First-principles data

formula, symmetry, case, functional, remark, result, measured
Sn2Ge5Si5, P1, [010]–[001] shear strain: +2.25%, r²SCAN, -, E_strain 1.548 meV/atom; shear stress component 0.916 GPa, -
TiV2NbO8, Cmmm, -, PBE, -, maximum first-shell bond length around oxygen 2.028 Å, -
orthorhombic WP, -, -, PBE, -, maximum first-shell bond length around tungsten 2.559 Å, -
MnCoF4, Cmmm, under uniaxial strain of -0.8% in the [100] direction, MACE-MPA-0 (machine-learned potential), -, V/N 13.3 Å3/atom, -
Y2O3, R-3c, -2.4% equibiaxial strain in (11-20), WC, -, electron effective mass 0.51 m_e, -
bcc Fe, -, -, WC, -, magnetization M 2.07 μ_B/atom, saturation moment per atom 2.219 μB (0 K)
epsilon-W2C, -, "-2.25% (0001) biaxial strain, out-of-plane dimension fixed", r²SCAN, -, average DOS within approximately ±0.2 eV of the Fermi level 0.530 states/eV per atom; E_strain 33.00 meV/atom; half-trace of the in-plane stress tensor (compression negative) -19.57 GPa, -
SnSi5C6, P3m1, +1.2% equibiaxial strain in (0001), PBE, -, calculated min. direct gap 2.583 eV, -
GaB3N2As2, Pmm2, 8 GPa, HSEsol, -, calculated min. direct gap 1.250 eV, -
TaCoCr, P3m1, -, RPBE, -, average DOS within approximately ±0.2 eV of the Fermi level 0.806 states/eV per atom; average electron speed at the Fermi level 2.728 10⁵ m/s; spin polarisation near the Fermi level -18.06 %; highest spin magnetic moment among all atomic sites 2.018 μ_B, -
SnGeSi6, R3m, 2 GPa, GFN1-xTB (tight binding), -, min. optical phonon freq. at Γ (imag. as negative) 50.58 cm-1, -
SbB5N6, R32, -, GFN1-xTB (tight binding), -, min. optical phonon freq. at Γ (imag. as negative) -599.2 cm-1, -
Hg3Sb2, Pn-3m, in the Cd3Sb2 lattice, PBEsol, doubtful, average DOS within approximately ±0.2 eV of the Fermi level 0.433 states/eV per atom, -
L11 PtPd, R-3m, -, WC, doubtful, average DOS within approximately ±0.4 eV of the Fermi level 1.596 states/eV per atom, -
Si2TaGeO8, Pmm2, -, PBEsol, -, formation energy -2.23 eV/atom, -
Fe2Co2Ni, R3m, -, SevenNet-0 (machine-learned potential), -, elastic tensor component C44 44.14 GPa, -
PdFe, R-3m, -, EAM (force field), not the ground state, elastic tensor component C44 44.89 GPa; highest Γ-point phonon frequency of the simulation cell 251.1 cm-1; νH 0.352; longitudinal wave velocity of the polycrystalline aggregate 4.742 km s⁻¹; polycrystalline transverse sound velocity 2.263 km s⁻¹; Debye temperature from elastic constants 318.9 K, -
Cd3S2Se, P3m1, "-3% (10-10) biaxial strain, out-of-plane dimension fixed", Stillinger-Weber (force field), -, E_strain 21.68 meV/atom; half-trace of the in-plane stress tensor (compression negative) -4.737 GPa, -
NiAl3, Imm2, on the lattice of TiAl3, PBE, -, mean nearest-neighbour (NN) spacing 2.547 Å; Ni-site bond length averaged over the 12 nearest neighbours 2.803 Å, -
spinel ZnCr2S4, Fd-3m, under uniaxial strain of -1% in the [001] direction, PET-OMat-S (machine-learned potential), -, min. optical phonon freq. at Γ (imag. as negative) 118.2 cm-1, -
Zn4S2SeTe, P3m1, P3m1 order with 40% unlike pairs, PBEsol, -, V/N 22.0 Å3/atom, -
bcc Co, -, -, PBE, -, average DOS within approximately ±0.2 eV of the Fermi level 1.512 states/eV per atom; average electron speed at the Fermi level 3.181 10⁵ m/s; spin polarisation near the Fermi level -80.76 %; highest spin magnetic moment among all atomic sites 1.779 μ_B, "Co (Im-3m): ordered moment 1.7 μB (film, for Co)"
Ba4Mg2P3Cl3, C2/m, -, SevenNet-l3i5 (machine-learned potential), -, formation energy -1.39 eV/atom, -
SiGe, P21/m, +2% equibiaxial strain in (001), r²SCAN, -, calculated bandgap 0.62 eV, "Si0.5Ge0.5 (alloy, amorphous): optical gap 1.45 eV (film, hydrogenated a-Si,Ge:H, about 50 at.% Ge, glow discharge, Tauc plot)"